First-principles data

Calculations on LaRbS2 (space group R-3m) with DFT (PBEsol) yield an average volume per atom of 29.7 Å^3/atom. In the lab, it shows a volume of 30.54 Å³/atom (293 K, diffraction).
Calculations on RuTaCN (space group P3m1) with DFT (PBEsol) yield a K_0 of 265 GPa.